{"compound": "Ga2AlAs3", "space_group": "Imm2", "system": "-1.6% biaxial strain in the (001) plane", "method": "HSEsol", "calculated band gap [eV]": 1.7}
{"compound": "cubic Ge₃N₄", "space_group": "I4̄3d", "method": "rev-vdW-DF2", "calculated band gap [eV]": 1.5}
{"compound": "cubic Co₄NbW", "space_group": "F4̄3m", "method": "PBEsol", "density of states within about 0.2 eV of the Fermi level [states/eV per atom]": 1.684, "spin polarisation near the Fermi level [%]": -7.46, "largest spin moment on one atom [μB]": 0.196}
{"compound": "trigonal Mo₂SSe₃", "space_group": "P3m1", "system": "-1% biaxial strain in the (0001) plane", "method": "r²SCAN+D3(BJ)", "strain normal to the (0001) plane [%]": 0.459}
{"compound": "tetragonal C₂Mo", "space_group": "I4/mmm", "method": "MACE-MPA-0 (machine-learned potential)", "volume [Å³/atom]": 9}
{"compound": "wurtzite GaP", "space_group": "P6₃mc", "system": "-1.5% biaxial strain in the (0001) plane", "method": "r2SCAN", "calculated band gap [eV]": 1.7, "observed": "GaP (P63mc): band gap = 2.19 eV (nanostructure, film, 10 K, photoluminescence excitation)"}
{"compound": "monoclinic AlInNSb", "space_group": "Pm", "system": "+0.8% biaxial strain in the (001) plane", "method": "PBE+D3(BJ)", "longest distance from N to its first shell of neighbours [Å]": 1.938, "strain normal to the (001) plane [%]": -0.765}
{"compound": "hcp Ru", "space_group": "P63/mmc", "system": "+2% biaxial strain in the (0001) plane, other dimensions held", "method": "r2SCAN", "calculated band gap [eV]": 0.0, "observed": "unstrained Ru (P63/mmc): band gap = 0 eV (a metal, no gap)"}
{"compound": "trigonal Ce₂O₆Sn", "space_group": "P3̄m1", "method": "MACE-MPA-0+D3(BJ) (machine-learned potential)", "formation energy [eV/atom]": -3.0}
{"compound": "cubic AlCSc₃", "space_group": "Pm3̄m", "system": "on the lattice of Ti3AlC", "method": "SevenNet-l3i5 (machine-learned potential)", "lowest optical phonon at the zone centre (negative if imaginary) [cm⁻¹]": 206.0}
{"compound": "tetragonal CoNbRuTi", "space_group": "P4mm", "method": "PET-OMat-S (machine-learned potential)", "elastic constant C44 [GPa]": 77.76, "Poisson's ratio (Hill average)": 0.327, "longitudinal speed of sound in a polycrystal [km/s]": 5.771, "transverse speed of sound in a polycrystal [km/s]": 2.925, "elastic Debye temperature [K]": 398.5}
{"compound": "trigonal CoPdRuSi₆", "space_group": "P3m1", "method": "PET-OMat-S (machine-learned potential)", "shear modulus (Hill average) [GPa]": 40.64, "Young's modulus (Hill average) [GPa]": 111.6, "elastic constant C11 [GPa]": 195.6, "elastic constant C12 [GPa]": 121.3, "elastic constant C13 [GPa]": 121.2, "elastic constant C33 [GPa]": 200.8}
{"compound": "SiGe", "space_group": "Pm", "system": "+1.6% uniaxial strain along [010]", "method": "PBE", "volume [Å³/atom]": 22}
{"compound": "tetragonal AgO", "space_group": "P4₂/mmc", "system": "+1.5% biaxial strain in the (001) plane, other dimensions held", "method": "r2SCAN", "remark": "without LO-TO splitting", "highest zone-center phonon frequency [cm-1]": 446}
{"compound": "SnW2O8", "space_group": "Cmmm", "method": "CHGNet 0.3.0 (machine-learned potential)", "remark": "without LO-TO splitting", "highest zone-center phonon frequency [cm-1]": 839}
{"compound": "tetragonal CoF₆K₂Ni", "space_group": "P4/mmm", "method": "PBEsol", "remark": "doubtful: the run may have ended in a false, metastable or unconverged electronic or spin state", "lattice constant a [Å]": 4.007, "lattice constant c [Å]": 8.062, "density [g/cm³]": 3.975, "mean distance to the nearest neighbour [Å]": 2.165, "shortest distance from Co to its first shell of neighbours [Å]": 2.003, "longest distance from Co to its first shell of neighbours [Å]": 2.026}
{"compound": "face-centered cubic Nb", "method": "GFN1-xTB (tight binding)", "volume [Å³/atom]": 19, "observed": "Nb (Im-3m): volume = 18.56 Å³/atom (diffraction)"}
{"compound": "cubic In₂O", "space_group": "Pn3̄m", "method": "PET-MAD-S 1.6 (machine-learned potential)", "volume [Å³/atom]": 21}
{"compound": "monoclinic Pt₂Se₄Te₂V", "space_group": "C2/m", "system": "+1.6% uniaxial strain along [010]", "method": "vdW-DF", "net magnetic moment [μB/atom]": 0.2}
{"compound": "Ge3Si3N8", "space_group": "P-6", "system": "-1% biaxial strain in the (0001) plane", "method": "PBEsol", "mean electron effective mass [m_e]": 0.38}
{"compound": "rhombohedral AlCr₂NbSe₆", "space_group": "R3", "method": "MACE-MPA-0 (machine-learned potential)", "formation energy [eV/atom]": -0.6}
{"compound": "monoclinic Al₂GaN₃", "space_group": "Cm", "system": "+1% uniaxial strain along [100]", "method": "PET-MAD-S 1.6 (machine-learned potential)", "volume [Å³/atom]": 11}
{"compound": "tetragonal Ag₂AlCo", "space_group": "P4/mmm", "system": "at 6 GPa", "method": "PBEsol", "mean Fermi velocity [10⁵ m/s]": 3.171}
{"compound": "tetragonal Al₂TiW", "space_group": "P4/mmm", "method": "EAM (force field)", "bulk modulus [GPa]": 108}
{"compound": "Cs2GeI6", "space_group": "Fm-3m", "method": "SevenNet-0 (machine-learned potential)", "lowest optical phonon at the zone centre (negative if imaginary) [cm⁻¹]": 16.97}
{"compound": "monoclinic MoSSe", "space_group": "Cm", "method": "r²SCAN+D3(BJ)", "calculated smallest direct gap [eV]": 1.283}
{"compound": "orthorhombic HfO₄Si", "space_group": "Cmmm", "method": "GW (G0W0 from LDA)", "calculated band gap [eV]": 4.0, "observed": "HfO4Si (amorphous): band gap = 6.0 eV"}
{"compound": "InGaAsSb", "space_group": "P3m1", "system": "+1.6% biaxial strain in the (10-10) plane, other dimensions held", "method": "LDA", "mean distance to the nearest neighbour [Å]": 2.606, "shortest distance from In to its first shell of neighbours [Å]": 2.636, "longest distance from In to its first shell of neighbours [Å]": 2.728}
{"compound": "PbSnS2", "space_group": "Pmm2", "method": "PET-MAD-S 1.6 (machine-learned potential)", "volume [Å³/atom]": 26}
{"compound": "cinnabar-type HgSe", "system": "+4.5% biaxial strain in the (10-10) plane", "method": "GW (G0W0 from PBE)", "calculated band gap [eV]": 1.2, "observed": "unstrained HgSe (F-43m): band gap = 0.0 eV (zero-gap material)"}
{"compound": "Ag", "method": "PBEsol", "remark": "doubtful", "bulk modulus [GPa]": 119, "observed": "bulk modulus = 104 GPa (fcc, 293 K, adiabatic)"}
{"compound": "B4 MgO", "method": "WC", "calculated smallest direct gap [eV]": 3.302, "observed": "MgO (magnesia, Fm-3m): band gap = 7.8 eV"}